Calculations on Ra2SrMoO6 [P21] with DFT (r2SCAN) yield a mean atomic volume of 17 Å³ per atom.
Calculations on Mn3OsH [P6_3/mmc] with DFT (r2SCAN) yield a maximum local magnetic moment of 3.11 μ_B, a magnetic polarization J of 0.00 T and an absolute spin polarisation at the Fermi level of 0.0 %.
Calculations on T2-W5SiB2 with DFT (PBE) yield a theoretical energy gap of 0.0 eV. As measured, it has a band gap of 0 eV (Mo5SiB2 type (T2), a metal, no gap).
Calculations on Sr2Lu6O11 [C2/m] with DFT (r2SCAN) yield a theoretical energy gap of 3.6 eV.
Calculations on BiCdO2Br [Cmcm] with hybrid DFT (HSE06) yield a theoretical smallest direct gap of 3.00 eV and a theoretical band gap with SOC of 2.83 eV. In experiments on BiCdO2Br (alloy, I4/mmm), the band gap is 2.76 eV (nanostructure, diffuse reflectance).
With DFT (r2SCAN), we obtain for LaMn2Ge2 [I4/mmm] a density of 6.61 g/cm3.
Calculations on LuSc3N4 [Pm-3m] with DFT (r2SCAN) yield a density of 6.39 g/cm3, an energy above the convex hull of competing phases of 26 meV per atom and a cohesive energy Ec of 6.57 eV/atom.
Calculations on LiClO4 [I-4] with DFT (r2SCAN) yield a mean atomic volume of 15 Å³ per atom. Measurements on LiClO4 (Pnma) find a volume of 12.05 Å³/atom (diffraction).
With DFT (r2SCAN), we obtain for CaAl2O4 [Cmcm] a density of 3.95 g/cm3, an energy above the convex hull of competing phases of 90 meV per atom and a cohesive energy Ec of 6.18 eV/atom. Experiment gives CaAl2O4 (P21/c) a density of 2.98 g/cm³.
Calculations on LaP3O9·3H2O [P-6] with r2SCAN+rVV10 yield a magnetic moment of 0.0 μB/atom.
Calculations on CaFe2F6 [P-31m] with DFT (r2SCAN) yield a density of 3.67 g/cm3, an energy above the convex hull of competing phases of 48 meV per atom and a cohesive energy Ec of 4.80 eV/atom.
Calculations on TaSCl3 [Immm] with DFT (PBE) yield a magnetic moment of 0.0 μB/atom.